DFT results

compound	space group	case	theory	remark	result	observed
ZnAg2SiS2Se2	C2	-	MACE-MPA-0 (machine-learned potential)	-	shear modulus (Hill average) 16.15 GPa; Young's modulus (Hill average) 43.81 GPa; Poisson's ratio (Hill average) 0.356; longitudinal speed of sound in a polycrystal 3.899 km/s; transverse speed of sound in a polycrystal 1.844 km/s; elastic Debye temperature 216.6 K	-
WTaS3Te	P3m1	-	rVV10	-	bulk modulus 55 GPa	-
antimony trisulfide	P21/c	biaxial ε∥ = +0.8%, (010) plane	rVV10	-	volume 26.9 Å³ per atom	unstrained Sb2S3 (Pnma): volume 24.36 Å³/atom (diffraction)
hexagonal close-packed aluminum	-	under +2.4% shear between [1-100] and [0001]	r2SCAN	-	lowest optical phonon at the zone centre (negative if imaginary) 161.2 cm⁻¹	-
AgPtY2	Fm-3m	-	PBEsol	-	bulk modulus 99 GPa	-
WYN3	Pm	biaxial ε∥ = +2.4%, (001) plane	r2SCAN	-	longest distance from Y to its first shell of neighbours 2.378 Å; strain normal to the (001) plane -1.869 %	-
TiTa2ZrSi2	Cm	-	MACE-MPA-0 (machine-learned potential)	-	bulk modulus 173 GPa	-
Ba2AlBiO6	Fm-3m	-	RPA@r²SCAN	-	formation energy -2.49 eV per atom	-
ordered Ga0.25Al0.75N	P-43m	under 10 GPa pressure	PBEsol	-	theoretical smallest direct gap 3.340 eV	Ga0.25Al0.75N (alloy, wurtzite, P63mc): band gap 5.25 eV (film, 300 K, deep-UV photoluminescence)
PbHf2GeO8	Cmmm	-	PET-MAD-S 1.6 (machine-learned potential)	-	volume 12.0 Å³ per atom	-
enargite-type copper thiophosphate	-	biaxial ε∥ = -0.8%, (001) plane	PBEsol	-	volume 16.5 Å³ per atom	unstrained Cu3PS4 (Pmn21): volume 17.52 Å³/atom (diffraction)
ordered In0.5Al0.5N	R-3m	under 3 GPa pressure	r2SCAN	-	lowest optical phonon at the zone centre (negative if imaginary) 196.3 cm⁻¹; lattice thermal conductivity across the c axis at 300 K 15.02 W/(m K)	-
CoPt2Cu	P4/mmm	-	EAM (force field)	without LO-TO splitting	highest zone-center phonon frequency 245 cm⁻¹	-
ZnHfF6	R-3	on the lattice of ZnTiF6	optB88-vdW	-	theoretical smallest direct gap 6.608 eV	-
Zn4OTe3	P-43m	biaxial ε∥ = +1.5%, (001) plane	PET-OMAD-S (machine-learned potential)	without LO-TO splitting	highest zone-center phonon frequency 338 cm⁻¹	-
PbBa4Te5	I4/mmm	-	HSE06	-	theoretical band gap 1.97 eV	-
NbTa2AsP2	Amm2	-2% axial strain in the [001] direction	r2SCAN	without LO-TO splitting	highest zone-center phonon frequency 381 cm⁻¹	-
MoPt2Au2	P-3m1	+2% uniaxial strain along [1-100], other dimensions held	PBEsol	-	density of states within about 0.2 eV of the Fermi level 0.873 states/eV per atom; energy relative to the unstrained cell 5.701 meV/atom; uniaxial stress, positive in tension 5.553 GPa	-
barium aluminum tantalate	Fm-3m	-	HSE06	-	lowest optical phonon at the zone centre (negative if imaginary) 138.2 cm⁻¹	-
zinc selenide	R3m	lattice fixed to that of ZnS	HISS+SOC	-	theoretical smallest direct gap 3.511 eV	unstrained ZnSe (zincblende, F-43m): band gap 2.7 eV (298 K)
PdLa2Mg2	I4/mmm	(001) biaxial strain, ε∥ = +3%, ε⊥ = 0	r²SCAN+SOC	-	energy relative to the unstrained cell 14.27 meV/atom; mean in-plane stress, positive in tension 2.680 GPa	-
ordered Zr0.5Ti0.5C	P4/mmm	-	WC	-	density of states within about 0.2 eV of the Fermi level 0.162 states/eV per atom; mean Fermi velocity 4.949 10⁵ m/s	-
Sc4As3S	Cmmm	(001) biaxial strain, ε∥ = +2%, ε⊥ = 0	PET-MAD-S 1.6 (machine-learned potential)	-	lowest optical phonon at the zone centre (negative if imaginary) 99.59 cm⁻¹	-
Mg2SrP2	P-3m1	-	PBEsol	without LO-TO splitting	highest zone-center phonon frequency 312 cm⁻¹	-
GaAlTi6C2	Fm-3m	-	PET-OMAD-S (machine-learned potential)	-	volume 14.1 Å³ per atom	-
chalcopyrite copper gallium sulfide	I-42d	-	r2SCAN	-	formation energy -0.73 eV per atom	-
Zr2NbS3Te3	Cm	-	rVV10	-	density of states within about 0.2 eV of the Fermi level 0.537 states/eV per atom; shear modulus (Hill average) 18.84 GPa; Young's modulus (Hill average) 47.65 GPa; Poisson's ratio (Hill average) 0.265	-
CoFeBaP2	I-4m2	-	r2SCAN	-	density of states within about 0.2 eV of the Fermi level 0.353 states/eV per atom; shear modulus (Hill average) 67.62 GPa; Young's modulus (Hill average) 165.8 GPa; elastic constant C11 220.9 GPa; elastic constant C12 56.98 GPa; elastic constant C13 57.01 GPa	-
LaRbKAsSe4	P2/m	-	HSE06	-	theoretical smallest direct gap 2.094 eV	-
Pd2NiNb3Ti6	Cmmm	under +1.12% shear between [100] and [001]	HSE06	-	density of states within about 0.4 eV of the Fermi level 0.744 states/eV per atom; energy relative to the unstrained cell 0.418 meV/atom; shear stress 0.736 GPa	-
GaLaSe2	P21	biaxial ε∥ = +3%, (001) plane	HSE06	-	longest distance from Ga to its first shell of neighbours 3.453 Å; strain normal to the (001) plane -1.345 %	-
ordered Si0.5Ge0.5	P3m1	biaxial ε∥ = +1.5%, (0001) plane	HSE06	-	volume 21.9 Å³ per atom	-